First-principles data

[GGA-PBE] Ni5Ga3 in Cmmm: formation energy per atom = -0.37 eV atom⁻¹
[r²SCAN+U] manganese(II) molybdate (MnMoO4) in F-43m: maximum local magnetic moment = 4.01 μ_B, volume magnetization μ_0M = 0.00 T, magnetic energy difference ΔE = E_other − E_FM (lowest-energy other order) = -9.2 meV per magnetic atom
[r²SCAN+D4] H6Si2O in P21: volume per atom = 12.1 Å³ per atom; vs experiment: H6Si2O (P212121): volume 13.08 Å³/atom (diffraction)
[GGA-PBE] FeV2B7 in R-3m: volume per atom = 7.7 Å³ per atom
[HSE] AgNaO in I4/mmm: calculated band-gap energy = 2.40 eV
[r²SCAN] lithium aluminium oxide (LiAlO2) in R-3m: volume per atom = 8.1 Å³ per atom; vs experiment: LiAlO2 (P41212): volume 10.43 Å³/atom (345 K, diffraction)
[r²SCAN] Sc3Fe5O12 in P1: calculated band-gap energy = 1.50 eV
[r²SCAN+U] RuCoLa2O6 in R-3: volume per atom = 12.4 Å³ per atom
[HSE] LaNa3P2 in P-3m1: calculated band-gap energy = 1.62 eV
[r²SCAN] PbCoSc in P63/mmc: net magnetization = 0.00 μ_B/atom
[r²SCAN] KNbB2O6 in R-3m: shear modulus of elasticity = 35 GPa, Young's modulus (Y) = 91 GPa
[r²SCAN+U] tetragonal bilayer Ruddlesden–Popper LNO327 (remark: the magnetic order is undecided): maximum local magnetic moment = 1.42 μ_B, volume magnetization μ_0M = 0.23 T, magnitude of the spin polarization at the Fermi level = 100 %, magnetic energy difference ΔE = E_other − E_FM (lowest-energy other order) = 0.0 meV per magnetic atom; vs experiment: La3Ni2O7 (Cmcm): ordered moment 0.66 μB (powder, for Ni, 4 K, muon spin rotation)
[r²SCAN+rVV10] RbAgBr3 in I4/mmm: formation energy per atom = -1.04 eV atom⁻¹
[r²SCAN+U] NbAlFeO6 in P1: volume per atom = 11.0 Å³ per atom
[r²SCAN] Hf2Re3Pt in P63/mmc: theoretical density = 18.00 g cm⁻³, ΔE vs. competing phases = 103 meV per atom, cohesive energy (E_coh) = 7.38 eV atom⁻¹, Fermi-level density of states = 0.77 per eV per atom
[r²SCAN] OsULiO6 in P312: volume per atom = 11.4 Å³ per atom
[HSE] VCrF6 in R-3: calculated band-gap energy = 3.68 eV
[r²SCAN+U] Ba2HfZrO6 in Fm-3m: net magnetization = 0.00 μ_B/atom
[r²SCAN] BeZr2SiSb2 in P-4m2 (remark: the magnetic order is undecided): maximum local magnetic moment = 0.22 μ_B, volume magnetization μ_0M = 0.09 T, magnitude of the spin polarization at the Fermi level = 3 %, magnetic energy difference ΔE = E_other − E_FM (lowest-energy other order) = 1 meV per magnetic atom
[GGA-PBE] cubic perovskite lead metagermanate: net magnetization = 0.00 μ_B/atom
[DD-RSH-CAM with spin-orbit coupling] LuBi2O4I in P4/mmm: calculated E_g^dir − E_g (DD-RSH-CAM) = 0.30 eV
[r²SCAN+rVV10] Sn2Cs2S5 in I-42m: formation energy per atom = -0.89 eV atom⁻¹
[r²SCAN] AlTaO4 in P2/c: formation energy per atom = -3.20 eV atom⁻¹
[r²SCAN] Re4B in P63/mmc, no spin: theoretical density = 19.12 g cm⁻³, cohesive energy (E_coh) = 7.21 eV atom⁻¹, Fermi-level density of states = 0.61 per eV per atom